Task: estimate the r2SCAN meta-GGA result for Rh4GeSb3 (Pm).
Answer: ΔE_f -0.5 eV/atom

Q: What does r2SCAN+rVV10 give for orthorhombic SrIr (Cmcm, no. 63)?
A: The volume per atom is 27 Å3/atom.

Q: What does r2SCAN meta-GGA give for tetragonal PdGa5 (I4/mcm, no. 140)?
A: The mass per unit volume is 7.36 g/cm3, the formation energy with respect to competing phases is 13 meV atom⁻¹, the E_coh per atom is 3.27 eV/atom and the density of states at the Fermi energy is 0.20 per eV per atom.

Q: What does HSE06 hybrid DFT give for tetragonal CsTaN2 (I-42d, no. 122)?
A: The computed smallest valence-to-conduction band separation at the same k-point is 3.26 eV and the computed band gap including spin-orbit coupling is 3.14 eV.
In the lab, CsTaN2 (Fd-3m) shows a band gap of 2.2 eV (powder, diffuse reflectance).

Q: What does r2SCAN+rVV10 give for rhombohedral Sc4SiS2 (R-3m, no. 166)?
A: The ΔE_f is -1.4 eV/atom.

Task: estimate the a hydrogen-like model (on r2SCAN's band mass) result for the point defect Ga_Si in tetragonal MgZnSi2As4 (I-4, no. 82) (remark: a hydrogen-like estimate).
Answer: acceptor ionisation energy (E_A − E_V) 0.03 eV and ionisation energy of the defect's deepest level with respect to the closer band edge 0.03 eV

Q: What does r2SCAN meta-GGA give for the (100) surface plane of cubic La32AsN31 (Pm-3m, no. 221)?
A: The γ_surf is 0.6 J m⁻².

Task: estimate the r2SCAN+rVV10 result for the (01-15) surface plane of rhombohedral Tb3Se2 (R-3m, no. 166).
Answer: γ_surf 0.8 J m⁻²

Q: What does r2SCAN meta-GGA give for the (10-17) surface plane of ilmenite-type CuVO3 (R-3, no. 148)?
A: The γ_surf is 0.6 J m⁻².

Task: estimate the r2SCAN meta-GGA result for rhombohedral ThHfZr2N4 (R3m, no. 160).
Answer: volume per atom 13 Å3/atom

Task: estimate the G0W0 with the Bethe-Salpeter equation (from r2SCAN) result for monoclinic Er(OH)Se (P2_1/m, no. 11) (remark: estimated for the indirect exciton, with the direct one at 4.21 eV; 4f levels left out).
Answer: computed optical bandgap at the G0W0/BSE level 3.51 eV

Q: What does r2SCAN meta-GGA give for the (001) surface plane of orthorhombic LaPd2Ga (Pnma, no. 62)?
A: The electron work function is 3.2 eV.